Simulation summary

crystal  symmetry  system  theory  remark  ionization potential [eV]  expt.
Bi2OS2  C2/m, No. 12  two-dimensional (2D) nanosheet, layer count 1  HISS+SOC  -  6.17  -
At4MgSn  C2/m, No. 12  two-dimensional (2D) nanosheet, layer count 1  r2SCAN+rVV10  -  5.38  -
GaIn2P2Sb  I-4m2, No. 119  (100) surface, 4.2 Å thick film  LDA  -  4.71  -
CeO4Sr2  Pbam, No. 55  (100) surface, 15.2 Å thick film  HSE  -  5.85  -
GaInSe3  Cc, No. 9  (010) surface, 6.0 Å thick film  HISS  -  6.84  -
baryte (BaO4S)  -  (001) surface, 10.7 Å thick film  GGA-PBEsol  -  6.71  -
Al3AsInSb3  Cm, No. 8  (010) surface, 8.7 Å thick film  r²SCAN  -  5.17  -
RbNaSe  P4/nmm  (100) surface, 9.6 Å film  GGA-PBEsol  -  3.59  -
YbF3  Pnma  (010) surface, 13.5 Å film  GGA-PBEsol  4f levels left out  9.23  -
BiO8SbSc2  Cmmm, No. 65  (010) surface, 10.4 Å thick film  LDA  -  7.52  -
ceria (CeO2)  Fm-3m  (111) surface, 6.2 Å film  HSEsol  -  7.20  CeO2 (Fm-3m): ionisation energy = 7.7 eV (film, (111) face, photoelectron spectroscopy)
CaCuBi  P63mc  (10-10) surface, 15.9 Å film  BEEF-vdW  -  4.05  -
Cd2Cl6Mg  -  two-dimensional (2D) nanosheet  LDA  -  8.13  -
As3GaIn4Sb2  R3m, No. 160  (11-20) surface, 8.7 Å thick film  LDA  -  4.87  -
Ga3AlAs2Sb2  Cm  (010) surface, 10.5 Å film  LDA  -  4.86  -
CCdN2  R-3m, No. 166  (11-20) surface, 5.3 Å thick film  r2SCAN+D3(BJ)  -  5.12  -